[r²SCAN+rVV10] hexagonal Rb₃InGaP₃ (P6̄): formation energy = -0.46 eV atom⁻¹
[r²SCAN] orthorhombic Ca₂Au₃Bi (Pmm2): formation energy = -0.73 eV atom⁻¹
[r²SCAN+rVV10] tetragonal NaBiSe₂ (I4₁/amd): formation energy = -0.82 eV atom⁻¹
[r²SCAN] ScAu4 (I4/m): formation energy = -0.58 eV atom⁻¹; vs experimental value: formation enthalpy -286.5 kJ/mol (high-temperature direct synthesis calorimetry)
[HSE06+D3] AlNS2Cl6 (Imm2): formation energy = -0.72 eV atom⁻¹
[r²SCAN+rVV10] hexagonal KInC₄ (P6/mmm): formation energy = -0.11 eV atom⁻¹
[HSE06] HfZnP2 (P3m1): formation energy = -0.74 eV atom⁻¹
[r²SCAN] tetragonal W₂AuBe₂ (P4/mbm): formation energy = 0.12 eV atom⁻¹
[r²SCAN+rVV10] TlI3 (C2/m): formation energy = -0.34 eV atom⁻¹
[r²SCAN+rVV10] monoclinic LiLaTe₂ (P2₁/c): formation energy = -1.60 eV atom⁻¹
[r²SCAN+rVV10] tetragonal Rb₂PdH₄ (I4/mmm): formation energy = -0.33 eV atom⁻¹
[r²SCAN+D4] trigonal zirconium tungsten molybdate (ZrWMoO₈) (P3m1): formation energy = -2.61 eV atom⁻¹
[PBEsol] orthorhombic YRh₂Zn₃ (Pma2): formation energy = -0.52 eV atom⁻¹
[r²SCAN] BaCdPb3 (I4mm): formation energy = -0.37 eV atom⁻¹
[r²SCAN] trigonal yttrium oxyselenide (Y₂O₂Se) (P3̄m1): formation energy = -3.42 eV atom⁻¹
[r²SCAN+rVV10] tetragonal rubidium niobate (RbNbO₃) (P4mm): formation energy = -2.76 eV atom⁻¹
[r²SCAN+rVV10] SbI3 (C2/m): formation energy = -0.34 eV atom⁻¹; vs experimental value: SbI3 (R-3): formation enthalpy -100.4 kJ/mol, or -0.2601 eV/atom (298 K)
[r²SCAN+rVV10] tetragonal Na₆CdTe₄ (P4̄2m): formation energy = -0.94 eV atom⁻¹
[r²SCAN] tetragonal K₃Nb₂O₆ (I4/mmm): formation energy = -2.48 eV atom⁻¹
[r²SCAN+rVV10] monoclinic Mg(BF₄)F (C2/c): formation energy = -3.42 eV atom⁻¹
[HSE06] tetragonal CuBe₂BS₄ (I4̄2m): formation energy = -0.83 eV atom⁻¹
[r²SCAN] hexagonal NaPd₃Sn₂ (P6mm): formation energy = -0.48 eV atom⁻¹
[r²SCAN+rVV10] orthorhombic NaSi₂N₃ (Cmc2₁): formation energy = -1.27 eV atom⁻¹
[r²SCAN+rVV10] orthorhombic GaSnO(BO₃) (Pmn2₁): formation energy = -2.01 eV atom⁻¹
[r²SCAN] Mg2ZnGa2 (P4/mbm): formation energy = -0.11 eV atom⁻¹
[r²SCAN+rVV10] ZnAl2SiP4 (I-42m): formation energy = -0.56 eV atom⁻¹
[HSE06] monoclinic HgBF₄ (C2/m): formation energy = -2.49 eV atom⁻¹
[r²SCAN+rVV10] cubic Mg₂RuH₆ (Fm3̄m): formation energy = -0.41 eV atom⁻¹
[r²SCAN] BaSi(BO3)2 (R-3): formation energy = -2.88 eV atom⁻¹
[r²SCAN] orthorhombic KCuS₂ (Cmcm): formation energy = -0.68 eV atom⁻¹
[r²SCAN] tetragonal Tm₂MgGe₂ (P4/mbm): formation energy = -0.85 eV atom⁻¹
[r²SCAN] hexagonal NbBeB (P6̄m2): formation energy = -0.71 eV atom⁻¹